Calculated properties

Fe-langasite Ba3Fe3Si2TaO14, spins parallel by PBEsol -> lattice constant a 8.548 angstrom, c 5.208 angstrom, crystallographic density Dx 5.243 g/cm^3, avg. NN distance rNN 1.870 angstrom [experimental value: Ba3Fe3Si2TaO14 (P321): a = 8.523, c = 5.235 Å (295 K, X-ray powder diffraction)]
Rb2AgLaCl6 (Fm-3m), -1.5% biaxial strain in the (110) plane by PBEsol -> volume per atom 30.9 A^3/atom
CuScSeTe (R3m) by LDA (remark: doubtful: the gap is so narrow that the bands may be crossed or inverted) -> theoretical band gap 0.06 eV
IrO2 (P42/mnm) by PBEsol+SOC -> density of states N(E) averaged over approximately EF ± 0.2 eV 0.461 states/eV per atom
In4NP2As (P3m1) by GFN1-xTB (tight binding) -> volume per atom 24.5 A^3/atom
Cu2HPO4 (P1) by r²SCAN -> theoretical smallest direct gap 1.897 eV
Sc2Fe2CoAl intermetallic (C2/m) by PBEsol -> lattice constant a 8.564 angstrom, unit-cell parameter b 4.917 angstrom, c 4.901 angstrom, crystallographic density Dx 5.624 g/cm^3, avg. NN distance rNN 2.586 angstrom, conventional unit cell angle β 124.6 degrees
Fr2TeCl6 (Fm-3m), +2.4% biaxial strain in the (110) plane by r²SCAN -> median optical transition energy E_med 7.228 eV, E(ε) − E(0) 1.867 meV atom⁻¹, mean in-plane stress σ∥ (positive = tensile) 0.484 GPa
Si3Ge2Sn (I-4m2) by r²SCAN -> theoretical band gap 0.38 eV
WCoSi (tungsten cobalt silicide) (F-43m) by PBEsol -> E_f -0.12 eV/atom
lutetium triiodide (LuI3) (P63/m) by optB88-vdW -> theoretical band gap 2.22 eV [experimental value: LuI3 (R-3): band gap 4.2 eV]
TaMoCo3Ni3 intermetallic (Amm2) by PBEsol+SOC -> density of states N(E) averaged over approximately EF ± 0.2 eV 0.642 states/eV per atom
carborundum (SiC) (P3m1), +1% uniaxial strain along [1-100] by GFN1-xTB (tight binding) -> mh* (harmonic average over directions) 0.990 m_0, E(ε) − E(0) 1.230 meV atom⁻¹, σ_uniaxial (tensile > 0) 3.489 GPa [experimental value: unstrained SiC (α, hexagonal, P63mc): hole mass 1 m_e]
La4RhLi3 (Pmm2) by PBEsol -> volume per atom 27.1 A^3/atom
C20H10Cl8O4 (P-1) by HSE06+D3(BJ) (remark: doubtful) -> electron effective mass 2.16 m_0
Rb2MgH4 (rubidium magnesium hydride) (I4/mmm), on the lattice of Cs2MgH4 by MACE-MPA-0 (machine-learned potential) -> bulk modulus 15 GPa
Ti3Cr5 intermetallic (Cmmm) by PBEsol -> crystallographic density Dx 6.580 g/cm^3, avg. NN distance rNN 2.512 angstrom, lattice constant a 5.892 angstrom, unit-cell parameter b 8.363 angstrom, c 4.134 angstrom, average of the 8 shortest interatomic distances from the Ti site 2.558 angstrom
Mg4SSe2Te (Ama2) by HSE06 -> crystallographic density Dx 3.191 g/cm^3, avg. NN distance rNN 2.532 angstrom, lattice constant a 8.492 angstrom, unit-cell parameter b 8.499 angstrom, c 11.96 angstrom
Ti3Nb2Ru3 intermetallic (Cmmm) by r²SCAN -> E_f -0.48 eV/atom
BaZrN2 (R-3m), +1.6% biaxial strain in the (10-10) plane by PBEsol -> Fermi-surface average of vF 3.032 10⁵ m/s, E(ε) − E(0) 7.677 meV atom⁻¹, mean in-plane stress σ∥ (positive = tensile) 5.122 GPa
CdHgZn3Te5 (cadmium mercury zinc telluride) (R3m) by LDA -> E_f -0.21 eV/atom
SrNi2P2 (strontium nickel phosphide) (I4/mmm), +2.4% biaxial strain in the (110) plane by rMS-RPBEl -> density of states N(E) averaged over approximately EF ± 0.2 eV 0.621 states/eV per atom, E(ε) − E(0) 5.250 meV atom⁻¹, mean in-plane stress σ∥ (positive = tensile) 2.325 GPa
Nb4WMo3 intermetallic (I4/mmm), I4/mmm order with 42% unlike pairs by r²SCAN -> density of states N(E) averaged over approximately EF ± 0.4 eV 0.684 states/eV per atom, relative energy E_rel (reference: P4/mmm ordering) 0.841 meV atom⁻¹
rubidium calcium trichloride (RbCaCl3) (P4/mbm) by HSE06 -> theoretical smallest direct gap 6.668 eV, mh* (harmonic average over directions) 1.747 m_0